When FeCo3PdNi3 (space group P-4m2) (+1.2% uniaxial strain along [001]) is calculated with SevenNet-0 (machine-learned potential), the energy relative to the unstrained cell is 0.455 meV/atom and the uniaxial stress, positive in tension is 1.092 GPa.
We ran DFT-PBEsol on GeSi13 (space group R3m) (-3% uniaxial strain along [1-100], other dimensions held) (remark: doubtful: the gap is so narrow that the bands may be crossed or inverted) and found that its computed band gap is 0.1 eV.
We ran DFT-PBEsol on AuHg (space group P63/mmc) (remark: without LO-TO splitting) and found that its highest zone-center phonon frequency is 170 cm⁻¹.
As measured, unstrained CsPbBr3 (Pnma) has a hole mass of 0.24 m_e (single crystal, angle-resolved photoelectron spectroscopy). When α-CsPbBr3 (-3% uniaxial strain along [110]) is calculated with DFT (LDA), the hole mass (harmonic mean over directions) is 0.131 m_e.
When PtPd2NiSi4 (space group Pm) is calculated with DFT-PBE, the volume is 14 Å³ per atom.
When ordered Ge0.125Si0.875 (space group Pm) is calculated with DFT (r2SCAN), the bulk modulus is 94 GPa.
We ran DFT-PBEsol on Y2MnIrPb2 (space group P-4m2) and found that its formation energy is -0.3 eV per atom.
When Ta2Co3Ag (space group R-3m) is calculated with DFT-PBE, the volume is 14 Å³ per atom.
We ran HSE06@PBE on In3Ga5TeSe7 (space group Cm) (+1.6% biaxial strain in the (100) plane) and found that its computed band gap is 0.7 eV.
We ran PET-MAD-S 1.6+D3(BJ) (machine-learned potential) on ordered InSe0.75S0.25 (space group P3m1) (+0.75% biaxial strain in the (0001) plane) and found that its energy relative to the unstrained cell is 0.881 meV/atom and its mean in-plane stress, positive in tension is 0.644 GPa.
We ran HSE06@PBE on a nanosheet of SnSSe (-0.75% uniaxial strain in its plane, at right angles to a shortest lattice vector) and found that its computed smallest direct gap is 2.092 eV.
When FeAg (space group R-3m) is calculated with EAM (force field), the volume is 15 Å³ per atom.
We ran PBE+U on Ca3FeNiO6 (space group R-3c) and found that its largest spin moment on one atom is 4.230 μB.
When Sr3Hf3Al16 (space group C2/m) (-1% biaxial strain in the (001) plane) is calculated with DFT-PBE, the lattice constant a is 27.58 Å, the lattice constant b is 4.446 Å, the lattice constant c is 7.400 Å, the density is 4.522 g/cm³, the mean distance to the nearest neighbour is 2.717 Å and the shortest distance from Al to its first shell of neighbours is 2.527 Å.
When Ba2TiSnO6 (space group Pmm2) (+2.4% biaxial strain in the (100) plane, other dimensions held) is calculated with DFT-PBE, the mean electron effective mass is 0.34 electron masses.
When ordered ZnSe0.5Te0.5 (space group P3m1) is calculated with DFT (r2SCAN), the mean electron effective mass is 0.13 electron masses.